B8 aluminium arsenide; BLYP; formation energy per atom: -0.31 eV/atom; vs lab value: AlAs (zincblende, F-43m): formation enthalpy -116.3 kJ/mol (300 K)
InScO3 [R3c]; PBE; formation energy per atom: -2.50 eV/atom
tetragonal NaAgF2 [P4/mmm]; BLYP; formation energy per atom: -2.07 eV/atom
wurtzite zinc monoselenide; r2SCAN (remark: doubtful: it includes the strain energy of another functional's geometry); formation energy per atom: -0.85 eV/atom; vs lab value: ZnSe (F-43m): formation enthalpy -160 kJ/mol (298 K, thermochemical tables)
hexagonal GdYN2 [P-6m2]; PET-OMat-S (machine-learned potential); formation energy per atom: -1.62 eV/atom
monoclinic BiSc6InN8 [C2/m]; SevenNet-0 (machine-learned potential); formation energy per atom: -1.32 eV/atom
trigonal ordered Sn0.2Si0.8C [P3m1]; optB88-vdW (remark: doubtful: it includes the strain energy of another functional's geometry); formation energy per atom: 0.06 eV/atom
tetragonal Bi2ScAlO6 [P4/mmm]; SevenNet-l3i5 (machine-learned potential); formation energy per atom: -2.00 eV/atom
cubic Li2MgZnH6 [Fm-3m]; PBE (remark: doubtful: it includes the strain energy of another functional's geometry); formation energy per atom: -0.03 eV/atom
hexagonal titanium orthosilicate [P63mc]; AM05 (remark: doubtful: it includes the strain energy of another functional's geometry); formation energy per atom: -2.83 eV/atom
rhombohedral lead manganese tungstate [R-3m]; PBE+U; formation energy per atom: -1.91 eV/atom
Lu2ScAlO6 [I4/m]; MACE-MPA-0 (machine-learned potential); formation energy per atom: -3.43 eV/atom
tetragonal Co2PtNiAl4 [P4/mmm]; PBEsol; formation energy per atom: -0.71 eV/atom
RuNi3Si8 [R-3m]; PBE; formation energy per atom: -0.35 eV/atom
orthorhombic CoRu [Cmcm]; optB88-vdW (remark: doubtful: it includes the strain energy of another functional's geometry); formation energy per atom: 0.14 eV/atom
orthorhombic PbGe7 [Pmm2]; PET-OMat-S (machine-learned potential); formation energy per atom: 0.09 eV/atom
orthorhombic NbTaTi2Si4 [Pmm2]; PBE (remark: doubtful: it includes the strain energy of another functional's geometry); formation energy per atom: -0.42 eV/atom
Pb2CGe [P-4m2]; MACE-MPA-0 (machine-learned potential); formation energy per atom: 0.89 eV/atom
ZrTiGe2 [P4/mmm]; PET-OMAD-S (machine-learned potential); formation energy per atom: -0.62 eV/atom
rhombohedral Si2AlMo2N5 [R3m]; PBEsol; formation energy per atom: -0.62 eV/atom
LiAsNF [R3m]; SevenNet-0+D3(BJ) (machine-learned potential) (remark: doubtful: it relaxed to a cell whose proportions differ from the given one's by over 8%); formation energy per atom: -1.20 eV/atom
GaCdInO4 [R3m]; PBEsol; formation energy per atom: -1.58 eV/atom
trigonal cadmium dichloride [P-3m1]; PBE+D3(BJ); formation energy per atom: -1.21 eV/atom; vs lab value: CdCl2 (CdCl2 type, R-3m): formation enthalpy -93.6 kcal/mol, or -1.35 eV/atom (298 K)
tetragonal SrCaRu2O6 [I-42m]; PBE; formation energy per atom: -1.77 eV/atom